Calculated properties

Cd at the Pd position (next to 4 Cr and 8 Pd) in Cr1 Pd6 V1 [P4/mmm] (1/24 substitution) was studied in PBEsol, where its lattice constant a equals 3.869 Å, its lattice constant c equals 7.636 Å, its mean distance from the doped site to its 12 nearest neighbours equals 2.781 Å and its change in volume per atom equals 1.022 %.
Ca1 Cu2 O3 [Pmmn] was studied in r2SCAN, where its lattice constant a equals 4.056 Å, its lattice constant b equals 10.27 Å, its lattice constant c equals 3.516 Å, its density equals 4.878 g/cm³, its mean distance to the nearest neighbour equals 1.937 Å and its mean distance from Ca to its 6 nearest neighbours equals 2.386 Å. As measured, Ca1 Cu2 O3 (Pmmn) has a = 9.946, b = 4.079, c = 3.46 Å (on the paper's own axes).
Cr at the Mg position in ilmenite MgTiO3 (1/14 substitution) was studied in r2SCAN, where its lattice constant a equals 5.053 Å, its lattice constant c equals 13.86 Å, its mean distance from the doped site to its 6 nearest neighbours equals 2.038 Å and its change in volume per atom equals -0.133 %.
Within r2SCAN, Fe substituting for Pt in Pt2NiCu3 [C2/m] (1 in 12) is found to have a lattice constant a of 8.595 Å, a lattice constant b of 2.667 Å, a lattice constant c of 7.255 Å, a mean distance from the doped site to its 12 nearest neighbours of 2.605 Å and a change in volume per atom of -0.485 %.
Within r2SCAN, W substituting for Hf (14-fold site) in Hf6BGe2 [P31m] (1 in 18) is found to have a lattice constant a of 7.227 Å, a lattice constant c of 3.565 Å, a mean distance from the doped site to its 2 nearest neighbours of 2.372 Å and a change in volume per atom of -1.664 %.
Within PBEsol, GdPdBi [F-43m] is found to have a lattice constant a of 6.665 Å, a density of 10.61 g/cm³, a mean distance to the nearest neighbour of 2.886 Å and a shortest distance between two atoms of 2.886 Å. In the lab, GdPdBi (F-43m) shows a = 6.691 Å (300 K, powder X-ray diffraction).
Within r2SCAN, Ge3 S1 Sn2 Te4 [Cm] is found to have a lattice constant a of 7.719 Å, a lattice constant b of 20.84 Å, a lattice constant c of 4.561 Å, a density of 5.540 g/cm³, a mean distance to the nearest neighbour of 2.698 Å and a β of the conventional cell of 125.4 °.
Within PBEsol, a (10-10) thin film of Co2 Cu1 Ni2 (roughly 8 angstroms thick, using the ordered phase's crystallographic axes) is found to have a lattice constant a of 2.464 Å, a lattice constant b of 10.03 Å, a mean distance to the nearest neighbour of 2.376 Å and a height between the outermost atoms of 7.544 Å.
hexagonal MgB2 was studied in r2SCAN, where its lattice constant a equals 3.071 Å and its lattice constant c equals 3.502 Å. When MgB2 (P6/mmm) is measured, a = 3.086, c = 3.523 Å (AlB2-type hexagonal, x-ray powder diffraction).
Ag at the Pb position (site 1 of 2) in Pb3 S2 Te1 [C2/c] (1/18 substitution) was studied in r2SCAN, where its lattice constant a equals 7.568 Å, its lattice constant b equals 13.03 Å, its lattice constant c equals 7.548 Å, its mean distance from the doped site to its 6 nearest neighbours equals 3.099 Å and its change in volume per atom equals -1.188 %.
Ca1 P4 [P21/c] was studied in HSE06, where its lattice constant a equals 5.735 Å, its lattice constant b equals 5.232 Å, its lattice constant c equals 7.791 Å, its density equals 2.350 g/cm³, its mean distance to the nearest neighbour equals 2.308 Å and its β of the conventional cell equals 97.65 °.
Within r2SCAN, Sr2NiGe [R3m] is found to have a lattice constant a of 4.222 Å, a lattice constant c of 24.62 Å, a density of 4.019 g/cm³, a mean distance to the nearest neighbour of 2.806 Å and a shortest distance between two atoms of 2.438 Å.